Simulation summary

Compound & Space group & Case & Functional & Result & measured \\
\hline
KSrTiRuO6 & Pmmm & - & r²SCAN & bulk modulus K 185 GPa & - \\
BeWN2 & Pnnm & (010) surface & r²SCAN & surface energy per unit area 1.6 J m⁻² & - \\
YGaO$_2$ & R$\bar{3}$m & - & r²SCAN & volumetric mass density 5.08 g cm⁻³; formation energy with respect to competing phases 496 meV per atom; crystal binding energy relative to isolated atoms 5.54 eV/atom & - \\
Gd4Mo4O11 & Pbam & - & r²SCAN+U & volume 14 Å^3/atom & volume = 12.93 Å³/atom (293 K, diffraction) \\
Zr$_5$TiN$_2$ & P2/m & - & r²SCAN & magnetization M 0.0 μB per atom & - \\
Pt$_3$Zn$_5$Sn$_2$ & R$\bar{3}$m & - & r²SCAN & volumetric mass density 10.82 g cm⁻³; formation energy with respect to competing phases 38 meV per atom; crystal binding energy relative to isolated atoms 3.54 eV/atom; electronic density of states at the Fermi level N(E$_F$) 0.35 per eV per atom & - \\
Al$_3$OF$_7$ & C2 & - & r²SCAN & volume 10 Å^3/atom & - \\
Ag$_3$PdGaO$_4$ & P2$_1$/m & - & r²SCAN & heat of formation -0.8 eV/atom & - \\